Within r²SCAN, a sheet of ZrSe3 (-0.8% biaxial strain in its plane) is found to have an EA of 5.06 eV. monoclinic Hf2Zr3S10 (space group C2/m) was studied in GGA-PBE, where its theoretical density equals 5.290 g/cm^3, its nearest-neighbor distance averaged over all atoms equals 2.567 angstrom, its cell length a equals 12.88 angstrom, its lattice parameter b equals 4.591 angstrom, its lattice parameter c equals 11.70 angstrom and its interaxial angle β in the conventional cell equals 120.3 °. Within DFT-LDA, cubic Hf3Ge (space group Pm-3n) is found to have a N(E) within ~0.2 eV of E_F of 1.200 states/eV per atom. triclinic Al4PAsSb2 (space group P1) was studied in GGA-PBE, where its theoretical density equals 3.659 g/cm^3, its nearest-neighbor distance averaged over all atoms equals 2.493 angstrom, its cell length a equals 7.245 angstrom, its lattice parameter b equals 8.379 angstrom, its lattice parameter c equals 8.380 angstrom and its ⟨d_NN⟩ (Al site, 4-fold coordination) equals 2.568 angstrom. Within DFT-LDA, tetragonal Pb2SnZrS2O4 (space group I4/m) is found to have a cell volume per atom of 16.3 Å^3/atom. Within GFN1-xTB (tight binding), trigonal GeSi2 (space group P-3m1) (-2% equibiaxial strain in (0001)) (remark: doubtful: the gap is so narrow that the bands may be inverted) is found to have a directionally averaged hole effective mass (harmonic mean) of 0.240 mₑ. When unstrained HfGeO4 (I41/a) is measured, the volume is 10.34 Å³/atom (diffraction). Within LAK, orthorhombic hafnium germanate (HfGeO4) (space group Cmmm) (+2% equibiaxial strain in (001)) is found to have a cell volume per atom of 11.4 Å^3/atom. Within GGA-PBEsol, tetragonal EuSrTi2O6 (space group I-42m) (-1% equibiaxial strain in (100)) is found to have a net magnetic moment μ of 0.68 Bohr magnetons per atom.